DFT results

Compound & Symmetry & Case & Method & Remark & Result & experiment \\
\hline
chalcopyrite CuAlS$_{2}$ & - & +1.5% (110) biaxial strain & HISS & - & volume 18.9 Å³ per atom & unstrained CuAlS2 (I-42d): volume = 18.57 Å³/atom (diffraction) \\
CTGS (Ca$_{3}$Ga$_{3}$Si$_{2}$TaO$_{14}$) & - & - & HSE & - & theoretical band gap 5.88 eV & - \\
cubic TiNiCoAl & F$\bar{4}$3m & under 8 GPa & SevenNet-l3i5 (machine-learned potential) & without LO-TO splitting & highest optical phonon frequency at Γ 273 1/cm & - \\
monoclinic CsAgAlF$_{6}$ & C2 & - & GGA-PBEsol & - & enthalpy of formation -2.56 eV atom⁻¹ & - \\
φ-AgIn$_{2}$ & - & under 0.5 GPa & HISS & - & theoretical band gap 0.00 eV & AgIn2 (C16, I4/mcm) at ambient pressure: band gap = 0 eV (a metal, no gap) \\
BaMoO4 & P21/m & - & GGA-PBEsol & - & polycrystalline transverse sound velocity 1.761 km s⁻¹; Debye temperature (elastic) 229.4 K & BaMoO4 (I41/a): Debye temperature = 295 K (calorimetric, relaxation calorimetry at very low temperatures) \\
Hf8Pd & I4/mmm & at 3 GPa & SevenNet-l3i5 (machine-learned potential) & without LO-TO splitting & highest optical phonon frequency at Γ 124 1/cm & - \\
ScInGeAl & P-1 & - & r²SCAN & - & volume 19.3 Å³ per atom & - \\
B2AsN & P-4m2 & +1.5% biaxial strain in the (001) plane & GFN1-xTB (tight binding) & without LO-TO splitting & highest optical phonon frequency at Γ 846 1/cm & - \\
rhombohedral K$_{4}$HgSb$_{2}$ & R$\bar{3}$m & - & GGA-PBEsol & - & elastic tensor component C$_{33}$ 33.59 GPa; elastic tensor component C$_{44}$ 3.02 GPa; VRH Poisson's ratio 0.305; polycrystalline longitudinal sound velocity 2.547 km s⁻¹; polycrystalline transverse sound velocity 1.350 km s⁻¹; Debye temperature (elastic) 127.9 K & - \\
tetragonal Pt$_{6}$InGe & P4/mmm & - & SevenNet-0 (machine-learned potential) & without LO-TO splitting & highest optical phonon frequency at Γ 146 1/cm & - \\
hexagonal ZrAlGe & P$\bar{6}$2m & - & GGA-PBEsol & - & min. optical phonon freq. at Γ (imag. as negative) 78.22 1/cm & - \\
cubic Ba$_{3}$PCl$_{3}$ & Pm$\bar{3}$m & - & BEEF-vdW & - & m$_{e}$* 0.48 m0 & - \\
orthorhombic ZnVO$_{3}$ & Cmcm & - & GW (G₀W₀@r2SCAN) & - & theoretical band gap 3.10 eV & - \\
antiperovskite Ca3SnO & Pm-3m & -3% uniaxial strain along [111] & CHGNet 0.3.0 (machine-learned potential) & without LO-TO splitting & highest optical phonon frequency at Γ 170 1/cm & - \\
HfRuIr6 & P4/mmm & - & GGA-PBEsol & - & ρ(300 K) 15.1 μΩ-cm & - \\
trigonal Ta$_{3}$ZrVN$_{5}$ & P3m1 & same cell size and shape as Ta$_{3}$NbVN$_{5}$ & GGA-PBEsol & - & ρ(300 K) 23.9 μΩ-cm & - \\
Ag2SSeSnTe & Cc, no. 9 & - & SevenNet-0+D3(BJ) (machine-learned potential) & - & enthalpy of formation -0.17 eV atom⁻¹ & - \\
Ba2InO4 & I4/mmm & - & r²SCAN & - & lattice parameter a 4.223 Å; c lattice constant 13.27 Å; density ρ 6.365 g/cm^3; mean NN distance 2.255 Å & - \\
tetragonal Pb$_{4}$CdTeSe$_{4}$ & I4/m & - & r²SCAN & doubtful: the cell and its end members may not have kept one structure & Pb$_{4}$CdTe$_{5}$–Pb$_{4}$CdSe$_{5}$ mixing energy (I4/m endmembers as reference) 11.18 meV atom⁻¹ & - \\
monoclinic GeTe$_{2}$ & P2$_{1}$/c & under 3 GPa & HSE06+D3(BJ) & - & theoretical band gap 0.00 eV & GeTe2 (phase not stated): optical gap = 0.82 eV (film, annealed at 100 °C, partly crystallised, Tauc plot) \\
tetragonal SrAgIn$_{2}$Sn & I4mm & - & r²SCAN & - & ρ(300 K) 16.1 μΩ-cm & - \\
tetragonal Zr$_{2}$CuHg & P4/mmm & - & r²SCAN & without LO-TO splitting & highest optical phonon frequency at Γ 162 1/cm & - \\
tetragonal LiBiOSe & P4/nmm & -1.5% (001) biaxial strain & SevenNet-l3i5+D3(BJ) (machine-learned potential) & - & volume 17.2 Å³ per atom & - \\